Compound & Space group & System & Theory & Remark & Result & measured \\
\hline
RuRhAl₂ & No. 225 & on the lattice of RuNiAl2 & LDA (VWN) & - & DOS within ~0.2 eV of E_F 0.280 states/eV per atom; ⟨v_F⟩ 8.276 10⁵ m/s & - \\
Ni₂InSb & No. 187 & - & DFT-LDA & - & volume 16 Å^3/atom & - \\
B19 TiAu & - & +1.5% biaxial strain in the (001) plane & r²SCAN+rVV10 & - & volume 17 Å^3/atom & unstrained TiAu (Pm-3m): volume = 17.23 Å³/atom (diffraction) \\
Ba2MgB2O6 & R-3m & - & DFT (PBEsol) & doubtful & c-axis lattice thermal conductivity at room temperature 2.150 W/mK & - \\
VNb₅ & No. 65 & at 7.5 GPa & HISS & doubtful: it relaxed to a cell whose proportions differ from the given one's by over 8% & volume 17 Å^3/atom & - \\
anti-Ruddlesden–Popper Ca4As2O & I4/mmm & - & PBEsol+D3(BJ) & - & theoretical E_g 1.1 eV & - \\
SrGaB₂S₆ & No. 148 & - & DFT (r2SCAN) & - & formation enthalpy -0.8 eV atom⁻¹ & - \\
Al3GaO6 & Pc & +2% uniaxial strain along [010] & DFT (r2SCAN) & - & volume 9 Å^3/atom & - \\